Computed values

Q: What does r2SCAN+D4 give for GeSiTe3 (No. 162) (remark: without scattering by electrons; metallic, and in good metals electrons carry most of the heat; the lattice part leaves out scattering by electrons, so may be too high)?
A: The κ_L along a at 300 K (BTE, r2SCAN) is 2.95 W m-1 K-1, the κ_lat,b (300 K, BTE, r2SCAN) is 2.95 W m-1 K-1, the lattice thermal conductivity κ_L in the c direction at 300 K from the phonon BTE with the r2SCAN functional is 0.89 W m-1 K-1, the isotopically pure average lattice thermal conductivity at 300 K (r2SCAN, BTE) is 2.29 W m-1 K-1 and the lattice thermal conductivity along the most conductive direction at 300 K (BTE, r2SCAN) is 2.95 W m-1 K-1.

Q: What does DFT-r2SCAN give for CdInPS (No. 160)?
A: The κ_L along a at 300 K (BTE, r2SCAN) is 18.86 W m-1 K-1, the κ_lat,b (300 K, BTE, r2SCAN) is 18.86 W m-1 K-1, the lattice thermal conductivity κ_L in the c direction at 300 K from the phonon BTE with the r2SCAN functional is 17.53 W m-1 K-1, the Λ at κ_cum/κ_L = 0.5 (r2SCAN phonon BTE, 300 K) is 215.0 nm, the isotopically pure average lattice thermal conductivity at 300 K (r2SCAN, BTE) is 19.03 W m-1 K-1 and the 4ph scattering rate Γ_4ph normalised by the total rate for heat-carrying modes at 300 K (BTE with r2SCAN force constants) is 23.7 %.

Task: estimate the DFT-r2SCAN result for Na2Sb4O11 (R-3c).
Answer: κ_L along a at 300 K (BTE, r2SCAN) 3.39 W m-1 K-1, κ_lat,b (300 K, BTE, r2SCAN) 3.39 W m-1 K-1, lattice thermal conductivity κ_L in the c direction at 300 K from the phonon BTE with the r2SCAN functional 5.00 W m-1 K-1, Λ at κ_cum/κ_L = 0.5 (r2SCAN phonon BTE, 300 K) 32.9 nm, isotopically pure average lattice thermal conductivity at 300 K (r2SCAN, BTE) 3.94 W m-1 K-1 and 4ph scattering rate Γ_4ph normalised by the total rate for heat-carrying modes at 300 K (BTE with r2SCAN force constants) 11.4 %

Task: estimate the r2SCAN+rVV10 result for ScInTe3 (No. 36).
Answer: κ_L along a at 300 K (BTE, r2SCAN) 4.10 W m-1 K-1, κ_lat,b (300 K, BTE, r2SCAN) 0.64 W m-1 K-1, Λ at κ_cum/κ_L = 0.5 (r2SCAN phonon BTE, 300 K) 52.8 nm, 4ph scattering rate Γ_4ph normalised by the total rate for heat-carrying modes at 300 K (BTE with r2SCAN force constants) 11.0 % and lattice thermal conductivity along the most conductive direction at 300 K (BTE, r2SCAN) 4.10 W m-1 K-1

Q: What does r2SCAN+rVV10 give for tetradymite-type Bi2Te2Se?
A: The κ_L along a at 300 K (BTE, r2SCAN) is 2.44 W m-1 K-1, the κ_lat,b (300 K, BTE, r2SCAN) is 2.44 W m-1 K-1, the lattice thermal conductivity κ_L in the c direction at 300 K from the phonon BTE with the r2SCAN functional is 0.72 W m-1 K-1, the Λ at κ_cum/κ_L = 0.5 (r2SCAN phonon BTE, 300 K) is 37.4 nm, the isotopically pure average lattice thermal conductivity at 300 K (r2SCAN, BTE) is 1.87 W m-1 K-1 and the 4ph scattering rate Γ_4ph normalised by the total rate for heat-carrying modes at 300 K (BTE with r2SCAN force constants) is 8.2 %.
In experiments on it, the thermal conductivity is 1.26 W/(m K) (in the basal plane, 300 K, less the electrons' part, lattice part) and the thermal conductivity is 1.56 W/(m K).

Q: What does DFT-r2SCAN give for TmGaO3 (No. 185)?
A: The κ_L along a at 300 K (BTE, r2SCAN) is 14.63 W m-1 K-1, the κ_lat,b (300 K, BTE, r2SCAN) is 14.63 W m-1 K-1, the lattice thermal conductivity κ_L in the c direction at 300 K from the phonon BTE with the r2SCAN functional is 17.91 W m-1 K-1, the Λ at κ_cum/κ_L = 0.5 (r2SCAN phonon BTE, 300 K) is 143.0 nm, the isotopically pure average lattice thermal conductivity at 300 K (r2SCAN, BTE) is 15.81 W m-1 K-1 and the 4ph scattering rate Γ_4ph normalised by the total rate for heat-carrying modes at 300 K (BTE with r2SCAN force constants) is 3.0 %.

Task: estimate the r2SCAN+rVV10 result for GeAsSe (No. 52).
Answer: κ_L along a at 300 K (BTE, r2SCAN) 4.83 W m-1 K-1, κ_lat,b (300 K, BTE, r2SCAN) 5.25 W m-1 K-1, lattice thermal conductivity κ_L in the c direction at 300 K from the phonon BTE with the r2SCAN functional 0.80 W m-1 K-1, Λ at κ_cum/κ_L = 0.5 (r2SCAN phonon BTE, 300 K) 48.4 nm, isotopically pure average lattice thermal conductivity at 300 K (r2SCAN, BTE) 3.74 W m-1 K-1 and 4ph scattering rate Γ_4ph normalised by the total rate for heat-carrying modes at 300 K (BTE with r2SCAN force constants) 10.0 %

Task: estimate the r2SCAN+rVV10 result for SnGe4Te4Se (No. 160).
Answer: κ_L along a at 300 K (BTE, r2SCAN) 2.94 W m-1 K-1, κ_lat,b (300 K, BTE, r2SCAN) 2.94 W m-1 K-1, lattice thermal conductivity κ_L in the c direction at 300 K from the phonon BTE with the r2SCAN functional 1.51 W m-1 K-1, Λ at κ_cum/κ_L = 0.5 (r2SCAN phonon BTE, 300 K) 10.2 nm, isotopically pure average lattice thermal conductivity at 300 K (r2SCAN, BTE) 2.51 W m-1 K-1 and 4ph scattering rate Γ_4ph normalised by the total rate for heat-carrying modes at 300 K (BTE with r2SCAN force constants) 14.2 %